First-principles data

With revPBE, we obtain for Heusler Pd2HfAl [Fm-3m] a longitudinal velocity of sound of 4.10 km/s, a transverse elastic wave velocity of 1.35 km/s and a Debye temp. of 178 K. In the lab, it shows a Debye temperature of 177 K (cubic Heusler, calorimetric, heat capacity).